First-principles data

MACE-MPA-0 (machine-learned potential) predicts that Zn2Hg2SeTe3 (P-4m2) has a minimum optical phonon frequency ω_min at the Γ point (imaginary modes negative) of 21.95 cm-1.

PBEsol gives strontium scandium silver telluride (SrScAgTe3) (P2_1/m) a minimum optical phonon frequency ω_min at the Γ point (imaginary modes negative) of 35.29 cm-1.

LDA predicts that intermetallic MoPd2Cu (I4/mmm) has a mean density of states in a window of roughly ±0.2 eV centred on EF of 0.813 states/eV per atom and a ⟨vF⟩ of 2.920 10⁵ m/s.

PBEsol predicts that Cd4SeSTe2 (Aem2) has a volumetric mass density of 5.626 g/cm^3, a mean nearest-neighbour distance of 2.618 Å, an a-axis lattice constant of 8.816 Å, a unit cell dimension b of 8.811 Å, a c of 12.40 Å and an average Cd-site bond length (4 nearest neighbors) of 2.699 Å.

PBEsol predicts that potassium hexafluoroantimonate (KSbF6) (Fm-3m) has a formation energy from the elements of -2.6 eV per atom.

LDA gives C2H4FNO (P-1) (remark: doubtful: it includes the strain energy of another functional's geometry) a formation energy from the elements of -0.8 eV per atom.

HSE06+D3 gives In4Ga2Se5S (P3m1) a volume of 28 Å³ per atom.

HSE06+D3 gives GaAgP2Se6 (P-31c) (under biaxial strain of +0.5% in the (0001) plane) a volume of 24 Å³ per atom. In experiments on unstrained GaAgP2Se6 (P-31c), the volume is 23.44 Å³/atom (diffraction).

LDA gives AlSrB2O6 (R-3) (pressure: 6 GPa) a computed energy band gap of 0.0 eV.

PBEsol predicts that intermetallic FeCoPt4Ni4 (P4mm) has a magnetization M of 0.9 μB per atom.

PBEsol+DMFT gives VAu4 (C2/m) (+1.2% shear strain between [010] and [100]) a largest long-lived d-shell local moment in the paramagnetic state of 2.778 μ_B and an instantaneous d-shell moment (maximum over sites) of 3.097 μ_B.

PBEsol predicts that AgSc5SeS7 (R3m) has a formation energy from the elements of -1.7 eV per atom.

LDA gives InTaF6 (R-3) (remark: doubtful) a conduction-band effective mass of 3.16 m_e.

rigid-ion Morse (force field) gives rock-salt CaO (Fm-3m) (-2.4% biaxial strain in the (110) plane) a volume of 13 Å³ per atom. In the lab, unstrained CaO (Fm-3m) shows a volume of 13.92 Å³/atom (298 K, diffraction).

PBEsol gives CoPd4Zn (P4/mmm) a volume of 14 Å³ per atom.

PBEsol gives Sn2Pb4Se5Te (P3m1) ([1-100]–[11-20] shear strain: +3.6%) an E_strained − E_unstrained of 3.628 meV/atom and a shear stress component of 1.126 GPa.

HSE06 gives AgPS (Pnma) ([010]–[100] shear strain: +1.5%) a computed smallest valence-to-conduction band gap at the same k-point of 1.034 eV, an E_strained − E_unstrained of 0.093 meV/atom and a shear stress component of 0.095 GPa.

PET-MAD-S 1.6+D3(BJ) (machine-learned potential) gives potassium niobate (KNbO3) (Pm-3m) (pressure: 16 GPa) a volume of 12 Å³ per atom. Measurements on KNbO3 (P4mm) at ambient pressure find a volume of 12.98 Å³/atom (diffraction).

r2SCAN+rVV10 gives intermetallic CdFeRh4Al2 (P4/mmm) a computed energy band gap of 0.0 eV.

r2SCAN gives barium yttrium selenide (BaY2Se3) (P-3m1) (C2/m atomic arrangement) a mean density of states in a window of roughly ±0.4 eV centred on EF of 0.430 states/eV per atom.

PBEsol predicts that strontium indium aluminum sulfide (SrInAlS4) (P4/nbm) has a c13 of 17.69 GPa, a c33 of 108.4 GPa, a c44 of 14.73 GPa, a Poisson's ratio (Voigt–Reuss–Hill average) of 0.270, a polycrystalline longitudinal elastic wave velocity vl of 4.275 km/s and a vt (polycrystal) of 2.399 km/s.

vdW-DF gives intermetallic Ti2WAl2 (C2/m) (pressure: 10 GPa) a mean density of states in a window of roughly ±0.2 eV centred on EF of 0.673 states/eV per atom.

HSE06+D3 gives Xe (P63/mmc) (at 2 GPa) an a-axis lattice constant of 4.107 Å, a c of 6.707 Å, a volumetric mass density of 4.450 g/cm^3, a mean nearest-neighbour distance of 4.107 Å, a minimum distance from Xe to its nearest neighbors of 4.107 Å and a longest Xe bond length in the first coordination shell of 4.107 Å. When Xe (P63/mmc) is measured, a = 4.34 Å (film, 26 K). When Xe (fcc, Fm-3m) at ambient pressure is measured, the density is 3.784 g/cm³ (4 K).

PET-OMat-S (machine-learned potential) gives intermetallic Ti5Nb (Amm2) a formation energy from the elements of 0.0 eV per atom.

MACE-MPA-0 (machine-learned potential) gives intermetallic La3Li2Sn2 (Immm) a volume of 29 Å³ per atom.

PBEsol gives Sn7Si2C3 (P3m1) (pressure: 4 GPa) a mean density of states in a window of roughly ±0.4 eV centred on EF of 0.388 states/eV per atom.

HLE17 gives ZnMg5Se3Te3 (P3m1) a conduction-band effective mass of 0.23 m_e.

r2SCAN predicts that zirconium titanium palladium silicide (ZrTiPd2Si2) (R3m) (under biaxial strain of +2.4% in the (11-20) plane) has a strong-absorption onset (α = 10 μm⁻¹) of 1.564 eV, a reflectance (589 nm) of 56.56 %, a 589 nm refractive index of 5.522, an optical extinction coefficient at a wavelength of 589 nm of 2.883, a 193 nm refractive index of 1.604 and an optical extinction coefficient at a wavelength of 193 nm of 2.691.

r2SCAN+D3(BJ) predicts that intermetallic Ti6PdSn (P-3) has a volume of 17 Å³ per atom.

HSE06 gives barium iron tantalate (Ba2FeTaO6) (P4/mmm) (P4/mmm ordering, 67% unlike pairs) (remark: not the ground state) a magnetization M of 0.5 μB per atom.

PET-OMat-S (machine-learned potential) predicts that Zr8Co4SnSb3 (Cm) has a formation energy from the elements of -0.5 eV per atom.

r2SCAN gives ilmenite-type lithium niobate (R-3) (+2.25% [1-100] uniaxial strain) (remark: doubtful) a hole effective mass (harmonic mean over directions) of 1.802 m_e.